First-principles data

Within BEEF-vdW, monoclinic MgZn<sub>3</sub>Se<sub>2</sub>Te<sub>2</sub> in Pm is found to have a volume of 28.0 Å³/atom.

Within optPBE-vdW, tetragonal rubidium cadmium phosphide (RbCdP) in P4/nmm is found to have a volume of 28.3 Å³/atom.

tetragonal titanium telluride (TiTe<sub>4</sub>) in P4/mcc was studied in vdW-DF-cx, where its volume equals 29.1 Å³/atom.

hexagonal magnesium yttrium platinum silicide (Mg<sub>3</sub>Y<sub>3</sub>PtSi<sub>2</sub>) in P-62m was studied in GAM, where its volume equals 20.9 Å³/atom.

powellite (calcium molybdenum oxide) was studied in LDA, where its volume equals 12.2 Å³/atom. Experimentally, CaMoO4 (I41/a) has a volume of 12.99 Å³/atom (298 K, diffraction).

tetragonal GaBP<sub>2</sub> in P-4m2 (+1.2% biaxial strain in the (110) plane) was studied in PBEsol, where its volume equals 15.7 Å³/atom.

Within HISS, monoclinic copper germanium sulphide in Cc (+0.75% biaxial strain in the (001) plane) is found to have a volume of 18.6 Å³/atom.

Within HSE06, monoclinic dimagnesium tricarbide in C2/m is found to have a volume of 10.8 Å³/atom.

Within r²SCAN, thoreaulite (SnTa<sub>2</sub>O<sub>6</sub>) is found to have a volume of 13.0 Å³/atom. In experiments on SnTa2O6 (Cc), the volume is 12.85 Å³/atom (diffraction).

orthorhombic Ga<sub>2</sub>BN<sub>2</sub>P in Imm2 (+2% uniaxial strain along [001]) was studied in N12, where its volume equals 11.4 Å³/atom.

orthorhombic Ir-Ag compound IrAg<sub>3</sub> in Cmmm was studied in LDA, where its volume equals 15.4 Å³/atom.

monoclinic strontium zinc nitride (Sr<sub>2</sub>ZnN<sub>2</sub>) in C2/m was studied in r2SCAN+D3(BJ), where its volume equals 18.7 Å³/atom. Measurements on Sr2ZnN2 (I4/mmm) find a volume of 19.24 Å³/atom (diffraction).

Bi4TeSe5 in Cm was studied in PET-OMat-S+D3(BJ) (machine-learned potential), where its volume equals 29.3 Å³/atom.

tetragonal cobalt hafnium silicide (Co<sub>2</sub>HfSi<sub>2</sub>) in I4/mmm was studied in PBEsol, where its volume equals 13.0 Å³/atom.

tetragonal Mg<sub>2</sub>STe in I-42d was studied in vdW-DF-C09, where its volume equals 28.1 Å³/atom.

Within rVV10, TiNbCAs in P-6m2 is found to have a volume of 14.3 Å³/atom.

double perovskite barium manganese tungstate was studied in HSE06 (remark: not the ground state), where its volume equals 13.8 Å³/atom.

triclinic NaAlSnTeSe<sub>3</sub> in P1 (at 4 GPa) was studied in optB86b-vdW, where its volume equals 25.8 Å³/atom.

Within HSE06, Ca2LaSe3 in Immm is found to have a volume of 26.8 Å³/atom.

tetragonal Sc-Nb-Al compound ScNb<sub>2</sub>Al in P4/mmm was studied in r²SCAN, where its volume equals 18.4 Å³/atom.

Within HSE06+D3(BJ), triclinic Sn<sub>3</sub>SiS<sub>4</sub>Te<sub>4</sub> in P1 is found to have a volume of 29.6 Å³/atom.

tetragonal rubidium magnesium thallium fluoride (RbMgTlF<sub>4</sub>) in I4mm was studied in r²SCAN, where its volume equals 16.3 Å³/atom.

CdSe in Fm-3m was studied in r²SCAN, where its volume equals 23.0 Å³/atom. In the lab, CdSe (P63mc) shows a volume of 28.05 Å³/atom (diffraction).

Within PET-MAD-S 1.6 (machine-learned potential), 1T-palladium diselenide (at 10 GPa) is found to have a volume of 17.9 Å³/atom. Measurements on PdSe2 (Pbca) at ambient pressure find a volume of 21.20 Å³/atom (diffraction).